Task: estimate the r²SCAN result for AlBiO3 (C2/m) (-1% biaxial strain in the (001) plane).
Answer: hole effective mass (harmonic mean over directions) 1.502 m_e, median optical transition energy E_med 6.927 eV, energy relative to the unstrained structure 1.386 meV/atom and ⟨σ∥⟩ (tension positive) -1.588 GPa

Q: What does PET-OMAD-S (machine-learned potential) give for ordered In0.75Al0.25As0.5Sb0.5 (P3m1, trigonal)?
A: The incompressibility is 48 GPa.

Task: estimate the HSE06+D3 result for C10H9BrClNO2 (P21, monoclinic) (at 2 GPa).
Answer: lattice parameter a 5.737 Å, cell parameter along the b axis 7.370 Å, unit-cell edge length c 11.11 Å, volumetric mass density 2.064 g/cm^3, mean nearest-neighbour (NN) spacing 1.190 Å and d_min(C–first shell) 1.079 Å
In the lab, C10H9BrClNO2 (P21) shows a = 5.928, b = 7.668, c = 11.353 Å (single crystal, 110 K, single-crystal X-ray diffraction, on the paper's own axes).

Q: What does LDA give for Au3NbS3Se (R3m, rhombohedral) (on the lattice of Ag3NbS3Se)?
A: The electron effective mass m* is 0.25 m_e.

Q: What does r²SCAN give for RbCuCoTe2 (I-4m2, tetragonal) (on the lattice of RbCuMnTe2)?
A: The mean nearest-neighbour (NN) spacing is 2.903 Å and the average Co-site bond length (8 nearest neighbors) is 2.875 Å.

Q: What does PBEsol give for SrVF6 (Fm-3m, cubic) (on the lattice of SrMoF6)?
A: The mean nearest-neighbour (NN) spacing is 1.937 Å and the average V-site bond length (6 nearest neighbors) is 1.859 Å.

Task: estimate the rigid-ion Morse (force field) result for cubic barium titanium oxide (Pm-3m, cubic).
Answer: volume per atom 12.8 Å^3/atom
When it is measured, the volume is 13.61 Å³/atom (diffraction).

Task: estimate the PBEsol result for plutonium dodecaboride (Fm-3m, cubic) (+3% uniaxial strain along [001], other dimensions held).
Answer: total magnetic moment per atom 0.33 μB/atom

Task: estimate the r²SCAN result for Ti5Co6Ni (Immm, orthorhombic) (+0.75% shear strain between [010] and [100]).
Answer: density of electronic states g(E) within roughly 0.4 eV on either side of the Fermi level 0.739 states/eV per atom, energy relative to the unstrained structure 0.157 meV/atom and shear component of the stress tensor 0.550 GPa

Q: What does GFN1-xTB (tight binding) give for AuAg6 (R-3m, rhombohedral)?
A: The volume per atom is 19.2 Å^3/atom.

Task: estimate the r2SCAN+SOC result for Pt7Al (Fm-3m, cubic) (+3% uniaxial strain along [111]) (remark: doubtful: the average over energy may be far from the value at the Fermi level itself, and can even change the other way).
Answer: density of electronic states g(E) within roughly 0.2 eV on either side of the Fermi level 0.942 states/eV per atom

Task: estimate the r²SCAN result for LaAuCuGa2 (P4/nmm) (-0.5% biaxial strain in the (001) plane).
Answer: strain perpendicular to the (001) plane 0.499 %